Calculated properties

Ag3NbO4 (I-42m) by r²SCAN -> mean atomic volume 16 Å^3/atom
Mn5Ni (Amm2), ε_[010] = +3%, uniaxial by SevenNet-0 (machine-learned potential) -> mean atomic volume 11 Å^3/atom
La2Zn5Al3 (P-4m2), pressure: 4.5 GPa by r2SCAN+SOC -> mean atomic volume 19 Å^3/atom
Ti2CrIr2NiAl2 (P-4m2) by PET-OMat-S (machine-learned potential) -> mean atomic volume 14 Å^3/atom
Zr4N3 (R3m) by LDA -> mean atomic volume 13 Å^3/atom
AsAl4B3N8 (P3m1) by r2SCAN+D3(BJ) -> mean atomic volume 13 Å^3/atom
TaAg3 (P-6m2) by HSE -> mean atomic volume 18 Å^3/atom
Pt6GaSn (Fm-3m), pressure: 9 GPa by PET-MAD-S 1.6 (machine-learned potential) -> mean atomic volume 15 Å^3/atom
HgZn4Te5 (R3m) by GGA-PBEsol -> mean atomic volume 29 Å^3/atom
potassium cyanide (R3m) by HSE -> mean atomic volume 20 Å^3/atom
C4H5BrClN3 (P-1), biaxially strained by +3% in the (001) plane by r2SCAN+rVV10 -> mean atomic volume 12 Å^3/atom; vs experimental value: unstrained C4H5BrClN3 (P-1): volume = 11.97 Å³/atom (158 K, diffraction)
Pb3SnHg2Te6 (P3m1) by GGA-PBEsol -> mean atomic volume 31 Å^3/atom